DFT results

ordered InP₀.₅As₀.₅ (P4̄m2, #115), -1.2% biaxial strain parallel to (001) | GW (G₀W₀@PBE) | computed band gap 0.6 eV
NbN (Fm-3m) | DFT (PBE) | volume 11 Å³/atom; vs observed: volume 10.57 Å³/atom (diffraction)
Al₄P₃N (Amm2, #38) | DFT-LDA | formation energy -0.7 eV/atom
silver(I) metaphosphate (Fd3̄m, #227) | PW91 | mean electron effective mass 0.32 m_e
Ba₃NAs (Pm3̄m, #221), -0.5% uniaxial deformation along [111] | r2SCAN meta-GGA | lowest optical phonon at the zone centre (negative if imaginary) -191.2 cm⁻¹
Y₆TaNbO₁₄ (C2/m, #12) | SevenNet-l3i5+D3(BJ) (machine-learned potential) | bulk modulus 166 GPa
PtNiSi (F4̄3m, #216) | DFT (PBEsol) | formation energy -0.2 eV/atom
ordered In₀.₅Ga₀.₅Se, two-dimensional (2D) nanosheet | DFT-LDA (remark: doubtful) | ionization energy 6.0 eV
Hf₂Ta₃C₅ (R3̄m, #166) | DFT (PBEsol) | lattice constant a 3.180 Å | lattice constant c 39.05 Å | density 13.98 g/cm³ | mean distance to the nearest neighbour 2.239 Å | shortest distance from Ta to its first shell of neighbours 2.228 Å | longest distance from Ta to its first shell of neighbours 2.230 Å
ordered Ge₀.₂₅Si₀.₇₅ (R3m, #160), +1.5% biaxial strain parallel to (0001) | SevenNet-l3i5 (machine-learned potential) (remark: without LO-TO splitting) | highest zone-center phonon frequency 428 cm-1; vs observed: Ge0.25Si0.75 (diamond-type random alloy, Fd-3m): highest zone-centre phonon 502 cm⁻¹ (film, 300 K, Raman scattering)
alpha-elemental tin (Fd3̄m, #227) | DFT (PBEsol) (remark: doubtful) | density of states within about 0.2 eV of the Fermi level 0.063 states/eV per atom
CrTaNbC₃ (P3m1, #156) | MACE-MPA-0 (machine-learned potential) | shear modulus (Hill average) 166.7 GPa | Young's modulus (Hill average) 423.7 GPa | elastic constant C11 523.3 GPa | elastic constant C12 192.4 GPa | elastic constant C13 211.0 GPa | elastic constant C33 497.5 GPa